DFT results

CrMnBi2 [Pnnm, #58]; r2SCAN (remark: doubtful: it includes the strain energy of another functional's geometry); ΔEf: 0.1 eV/atom
NbW3S4Se4 [Pm, #6], -0.75% strain applied along the [010] axis; PBE; mean density of states in a window of roughly ±0.4 eV centred on EF: 0.245 states/eV per atom
HfNbO4 [P-4m2, #115], -1% strain applied along the [001] axis; PBEsol; mean transverse strain ε_trans: 0.124 %
Ga3P2As [I-4m2, #119]; HSEsol; computed direct gap Eg,dir: 2.126 eV
orthorhombic BaI2 [Pnma], +4.5% biaxial strain in the (001) plane; r2SCAN (remark: without LO-TO splitting); highest optical phonon frequency at Γ: 102 cm-1
Hf4ZrS2Se8 [P-3m1, #164], 4.5 GPa; PBE+D3(BJ); ΔV/V: -9.038 %
KAuS [Cmcm, #63], -1.6% strain applied along the [001] axis; PBEsol; first-shell K bond distance (max.): 3.825 Å
scheelite-type PbWO4 [I41/a]; MS2 (remark: doubtful: it includes the strain energy of another functional's geometry); ΔEf: -1.9 eV/atom [experiment: formation enthalpy -1121 kJ/mol (tetragonal)]
MgPbZnS3 [P3m1, #156]; PBE; electron band mass: 0.28 m_0
InAl2GaSe6, sheet; GLLB-SC; hole effective mass mh* harmonically averaged over directions: 0.529 m_0
rhombohedral SbI3 [R-3], +3% biaxial strain in the (0001) plane; PBE+D3(BJ); E_strain: 6.107 meV atom⁻¹; mean in-plane normal stress in the tension-positive convention: 0.777 GPa
TaNbCN [P4/mmm, #123], (001) biaxial strain, ε∥ = +2.4%, ε⊥ = 0; r2SCAN; mean density of states in a window of roughly ±0.2 eV centred on EF: 0.410 states/eV per atom; average vF: 8.695 10⁵ m/s; E_strain: 30.72 meV atom⁻¹; mean in-plane normal stress in the tension-positive convention: 17.79 GPa
K2CuBiBr6 [Fm-3m]; PBE; electron band mass: 0.28 m_0
BaAlGe [P-6m2, #187]; PBE; a-axis lattice constant: 4.383 Å; c: 5.170 Å; mass density: 4.574 g/cm^3; avg. NN distance rNN: 2.893 Å; shortest Al–neighbor distance in the first coordination shell: 2.531 Å; first-shell Al bond distance (max.): 2.531 Å [experiment: a = 4.351, c = 5.14 Å (experimental lattice constant quoted from Evans et al.)]
Ti2AgCu [P4mm], -0.75% biaxial strain in the (001) plane; EAM (force field) (remark: doubtful: it relaxed to a cell whose proportions differ from the given one's by over 8%); E_strain: 0.149 meV atom⁻¹; mean in-plane normal stress in the tension-positive convention: -0.191 GPa
CdCoO2 [R3m, #160]; MACE-MPA-0 (machine-learned potential) (remark: not the ground state); G_VRH: 21.52 GPa; isotropic Young's modulus in the Voigt–Reuss–Hill (VRH) scheme: 60.78 GPa; C11: 155.4 GPa; C12: 99.82 GPa; C13: 83.81 GPa; C33: 197.3 GPa
Mg5S4Te [I4/m]; SevenNet-l3i5 (machine-learned potential); C44: 38.31 GPa; Poisson's ratio (Voigt–Reuss–Hill average): 0.260; vL (polycrystal): 5.999 km/s; speed of sound (shear waves, polycrystal): 3.415 km/s; θD^el: 419.7 K
GaGeSbS4 [I-4m2, #119]; MACE-MPA-0 (machine-learned potential) (remark: without LO-TO splitting); highest optical phonon frequency at Γ: 230 cm-1
SnGe2Si3N8 [Pm, #6], (001) biaxial strain, ε∥ = +2.4%, ε⊥ = 0; PBEsol; avg. NN distance rNN: 1.795 Å; shortest N–neighbor distance in the first coordination shell: 1.698 Å; first-shell N bond distance (max.): 2.022 Å
WMo3Te8 [Imm2, #44]; optB88-vdW (remark: doubtful: it includes the strain energy of another functional's geometry); ΔEf: -0.1 eV/atom
CrFe2Co2Ni7 [P-4m2, #115]; MEAM (force field); bulk modulus B0: 190 GPa
Hf3Nb2WN6 [Cmmm]; PBE (remark: doubtful: it includes the strain energy of another functional's geometry); ΔEf: -1.2 eV/atom
D022-TiGa3 [I4/mmm, #139], -0.8% (100) biaxial strain; PBE; average volume per atom: 16 Å3/atom [experiment: unstrained TiGa3 (I4/mmm): volume 15.75 Å³/atom (diffraction)]
cubic strontium titanium trioxide, +1% strain applied along the [001] axis; r2SCAN+D3(BJ) (remark: without LO-TO splitting); highest optical phonon frequency at Γ: 543 cm-1 [experiment: unstrained SrTiO3 (cubic perovskite, Pm-3m): highest zone-centre phonon 546 cm⁻¹ (earlier experimental reports)]